TbPdTl (P-62m): theory against experiment

Volume
- calculated, DFT (r2SCAN): 22.14 Å³/atom
- calculated, BEEF-vdW: 23.21 Å³/atom
- calculated, DFT (PBE): 22.77 Å³/atom
- expt.: 21.80 Å³/atom (diffraction)